DFT results

When CuAlO2 (R-3m) is measured, the hole mass is 0.6 m_e (delafossite 3R, single crystal, in the basal plane, 300 K, ARPES). At the vdW-DF-cx level, delafossite copper aluminum oxide (R-3m, rhombohedral) (remark: doubtful) shows a directionally averaged hole effective mass (harmonic mean) of 1.452 mₑ.

At the LDA level, ordered AlAs0.5Sb0.5 (P-4m2, tetragonal) shows a directionally averaged hole effective mass (harmonic mean) of 0.177 mₑ.

In the lab, unstrained Mg2Si (Fm-3m) shows a Debye temperature of 578 K (from elastic constants, from measured elastic constants). At the PBEsol level, magnesium silicide (Fm-3m, cubic) (under uniaxial strain of -1.6% in the [111] direction) shows a transverse sound velocity v_t of the polycrystalline aggregate of 4.703 km/s and a θ_D^el of 561.0 K.

When Pb (P63/mmc) is measured, the volume is 29.31 Å³/atom (diffraction). According to optB88-vdW, hexagonal close-packed lead has an atomic volume of 32.6 Å^3/atom.